First-principles data

Compound & Space group & Case & experiment & Method & Remark & Result \\
\hline
Na2H4O2BrI & Pmm2 & - & - & MACE-MPA-0 (machine-learned potential) & - & cell volume per atom 18.3 Å3/atom \\
ordered GaAs$_{0.8}$Sb$_{0.2}$ & Imm2, no. 44 & constrained to the Al$_{5}$As$_{4}$Sb lattice & - & HISS & - & calculated minimum direct band gap 1.266 eV \\
PtRu & P4/nmm, no. 129 & - & - & SevenNet-0 (machine-learned potential) & - & lowest zone-center optical phonon frequency (negative if imaginary) 63.52 cm^-1 \\
WPdP$_{2}$ & P6$_{3}$/mmc, no. 194 & - & - & HSE06 hybrid DFT & - & B$_{0}$ 199 GPa \\
Pd$_{8}$CuCo & Cmmm, no. 65 & under an applied pressure of 3 GPa & - & SevenNet-0 (machine-learned potential) & - & cell volume per atom 14.4 Å3/atom \\
ZnRb$_{2}$H$_{4}$ & I4/mmm, no. 139 & - & - & AM05 & - & conduction-band effective mass 0.33 m₀ \\
Cu$_{4}$AgTa & F$\bar{4}$3m, no. 216 & - & - & HSE06 hybrid DFT & - & cell volume per atom 13.4 Å3/atom \\
AlGa$_{3}$InP$_{5}$ & R3m, no. 160 & - & - & r2SCAN meta-GGA & - & cell volume per atom 21.4 Å3/atom \\
Zn$_{3}$MgS$_{2}$Te$_{2}$ & R3m, no. 160 & constrained to the CdZn$_{3}$S$_{2}$Te$_{2}$ lattice & - & HSE06 hybrid DFT & - & calculated band-gap energy 1.39 eV \\
TaLa$_{3}$O$_{7}$ & C222$_{1}$, no. 20 & - & - & MACE-MPA-0 (machine-learned potential) & - & formation energy from the elements -3.56 eV per atom \\
WGaO4F & P4/nmm & - & - & r2SCAN meta-GGA & - & m$_{h}$* (harmonic average over directions) 2.199 m₀; max. Γ phonon freq. (computed cell) 1035 cm^-1 \\
Pt$_{5}$Ta & C2/m, no. 12 & biaxial ε$_{∥}$ = +1.5%, (001) plane & - & HSE06 hybrid DFT & - & cell volume per atom 15.6 Å3/atom \\
PdNiPt$_{2}$Si$_{2}$ & P$\bar{4}$m2, no. 115 & - & - & PET-OMat-S (machine-learned potential) & - & cell volume per atom 13.8 Å3/atom \\
ZnH4O2Br2 & C2/m & - & ZnH4O2Br2 (Immm): volume 15.95 Å³/atom (diffraction) & DFT (PBEsol) & - & cell volume per atom 13.9 Å3/atom \\
LiBeP & P4/nmm & - & - & GW (G0W0 from PBE) & - & calculated band-gap energy 1.99 eV \\
KSePS & Cc & - & - & vdW-DF3-opt2 & - & cell volume per atom 27.3 Å3/atom \\
LiCu$_{4}$I$_{5}$ & R$\bar{3}$m, no. 166 & - & - & GFN1-xTB (tight binding) & - & calculated minimum direct band gap 1.661 eV \\
Ga$_{3}$Cd$_{3}$Te$_{2}$SeI$_{3}$ & P31m, no. 157 & - & - & rVV10 & - & B$_{0}$ 23 GPa \\
KRbCs$_{2}$Cl$_{3}$F & Pm, no. 6 & - & - & DD-RSH-CAM & - & calculated band-gap energy 8.81 eV \\
NbTe$_{4}$ & P4/mcc, no. 124 & - & band gap 0 eV (metallic, no gap) & DFT (PBEsol) & - & calculated band-gap energy 0.00 eV \\
Ir3PtCu4 & P4/mmm & - & - & PET-OMAD-S (machine-learned potential) & - & B$_{0}$ 225 GPa \\
Al$_{3}$CoTa$_{2}$ & R$\bar{3}$m, no. 166 & under an applied pressure of 7.5 GPa & - & DFT (PBEsol) & - & near-Fermi-level density of states (DOS, window half-width ≈ 0.2 eV) 0.755 states/eV per atom; intraband plasma frequency ω$_{p}$ (isotropic average) 3.743 eV; intraband plasma frequency ω$_{p}$ (E ∥ ab) 3.690 eV; bulk resistivity × MFP, directional mean 12.22 10⁻¹⁶ Ω m²; in-plane ρλ product 12.90 10⁻¹⁶ Ω m²; ρλ along the c-axis 11.05 10⁻¹⁶ Ω m² \\
AlAg$_{2}$Pd$_{2}$ & I4/mmm, no. 139 & - & - & r2SCAN+D3(BJ) & - & near-Fermi-level density of states (DOS, window half-width ≈ 0.2 eV) 0.245 states/eV per atom \\
Mn$_{3}$Nb$_{2}$Ta & P4/mmm, no. 123 & - & - & HSE06 hybrid DFT & without LO-TO splitting & highest Γ-point phonon frequency 332 cm^-1 \\
Fe2Si & P-3m1 & +0.5% biaxial strain in the (0001) plane & - & DFT-LDA & - & magnetic moment per atom 0.63 μB/atom \\
NbTaRb2O6 & Amm2 & - & - & r2SCAN meta-GGA & doubtful: it includes the strain energy of another functional's geometry & formation energy from the elements -2.80 eV per atom \\
Zr$_{2}$Cu$_{4}$Se$_{3}$S$_{3}$ & Cm, no. 8 & biaxial ε$_{∥}$ = -4.5%, (001) plane & - & MN15 & - & calculated band-gap energy 2.44 eV \\
MoNbW$_{8}$ & P$\bar{1}$, no. 2 & biaxial ε$_{∥}$ = -3%, (001) plane & - & HSE12s+SOC & - & near-Fermi-level density of states (DOS, window half-width ≈ 0.2 eV) 0.316 states/eV per atom; elastic strain energy 53.28 meV atom⁻¹; direction-averaged in-plane stress σ$_{ip}$ (positive for tension) -18.43 GPa \\
Ag$_{5}$YBa$_{2}$S$_{6}$ & C2/m, no. 12 & biaxial ε$_{∥}$ = -0.5%, (010) plane & - & r2SCAN0 & - & calculated band-gap energy 3.00 eV \\
NiPt$_{2}$Fe & P4/mmm, no. 123 & - & - & PET-OMat-S (machine-learned potential) & - & cell volume per atom 13.7 Å3/atom \\
Al$_{2}$Ru$_{5}$Nb$_{2}$Ti & P4/mmm, no. 123 & - & - & r2SCAN meta-GGA & - & formation energy from the elements -0.64 eV per atom \\
MoHfW2S8 & P3m1 & - & - & r2SCAN meta-GGA & doubtful: it includes the strain energy of another functional's geometry & formation energy from the elements -1.05 eV per atom \\